First-principles data

Crystal	Symmetry	Case	Method	Remark	Result	measured
Nb2W intermetallic	I4/mmm, no. 139	-	PET-OMAD-S (machine-learned potential)	-	Hill-averaged shear modulus GH 52.14 GPa; polycrystalline Young's modulus (Hill) 143.0 GPa; second-order elastic constant C11 272.4 GPa; second-order elastic constant C12 148.4 GPa; second-order elastic constant C13 141.0 GPa; second-order elastic constant C33 263.9 GPa	-
rocksalt InP	-	-	DFT (LDA)	doubtful	DOS within ~0.4 eV of EF 0.489 states/eV per atom	-
gold aluminum oxide AuAlO2	Pna21, no. 33	-	DFT-HSE06	-	enthalpy of formation -1.7 eV atom⁻¹	-
HfPbGe2O8	Cmmm, no. 65	-	DFT-r2SCAN	without LO-TO splitting	highest phonon wavenumber at q = 0 (without LO–TO splitting) 801 1/cm	-
KMg2BO3Br2	R32, no. 155	-	PBEsol+U	-	mh* (harmonic average over directions) 2.176 mₑ	-
ordered Ba0.5Ca0.5S	R-3m, no. 166	+0.8% (0001) biaxial strain	LAK	-	volume 29 Å³ per atom	-
MgAgCu2 intermetallic	P4/mmm, no. 123	-	DFT (LDA)	-	volume 14 Å³ per atom	-
SiGe	P3m1	at 6 GPa	GFN1-xTB (tight binding)	-	lowest optical phonon frequency at Γ (imaginary shown as negative) 45.53 1/cm	-
Rb4AuHCl2	P2/m	-	MACE-MPA-0 (machine-learned potential)	without LO-TO splitting	highest phonon wavenumber at q = 0 (without LO–TO splitting) 462 1/cm	-
chalcopyrite CuInSe2	I-42d	+1.6% uniaxial strain along [110]	TASK	-	calculated direct band gap 0.406 eV	unstrained CuInSe2 (chalcopyrite, I-42d): band gap 1.05 eV
tantalum phosphide TaP	I41md, no. 109	-0.8% (001) biaxial strain	Hartree-Fock+SOC	-	volume 16 Å³ per atom	-
niobium nitride Nb3N	P-6m2, no. 187	-	DFT-PBEsol	-	volume 15 Å³ per atom	-
NiAs-type VS	P63/mmc, no. 194	-	mBEEF	-	DOS within ~0.2 eV of EF 0.755 states/eV per atom; ⟨vF⟩ 3.589 10⁵ m/s	-
MoRh2 intermetallic	Immm, no. 71	-	MS-PBEl	-	calculated Eg 0.0 eV	MoRh2 (ε, hexagonal, P63/mmc): band gap 0 eV (a metal, no gap)
K5AuI2Br2	Cm	-	DFT-HSE06	-	calculated Eg 4.0 eV	-
magnesium lanthanum titanium oxide MgLa2TiO6	C2/m, no. 12	uniaxial strain ∥ [001]: +2.4%	CHGNet 0.3.0+D3(BJ) (machine-learned potential)	-	volume 12 Å³ per atom	unstrained MgLa2TiO6 (P21/c): volume 12.10 Å³/atom (diffraction)
CuGa3As2Se2	P-4m2, no. 115	-	DFT (LDA)	-	lowest optical phonon frequency at Γ (imaginary shown as negative) 54.87 1/cm	-
GeTe	Pnma, no. 62	-	r2SCAN+rVV10	-	enthalpy of formation 0.0 eV atom⁻¹	GeTe (R3m): formation enthalpy -7.8 kcal/mol (298 K)
SrCu2 intermetallic	I41/amd, no. 141	-	DFT-HSE06	-	calculated Eg 0.0 eV	-
calcium thorium fluoride CaThF6	Fm-3m, no. 225	-	HISS	-	second-order elastic constant C44 7.05 GPa; isotropic Poisson ratio (VRH) 0.330	-
MgHfRuCu intermetallic	F-43m, no. 216	-	DFT-HSE06	without LO-TO splitting	highest phonon wavenumber at q = 0 (without LO–TO splitting) 288 1/cm	-
CdAl4Sb4S	R3m, no. 160	-	WC	-	electron effective mass 0.12 mₑ	-
HfCu2	P6/mmm	-	HSEsol	-	lowest optical phonon frequency at Γ (imaginary shown as negative) 116.5 1/cm	-
Cs2Cu2Cl2IBr	Amm2, no. 38	-	r2SCAN+D4	-	enthalpy of formation -1.3 eV atom⁻¹	-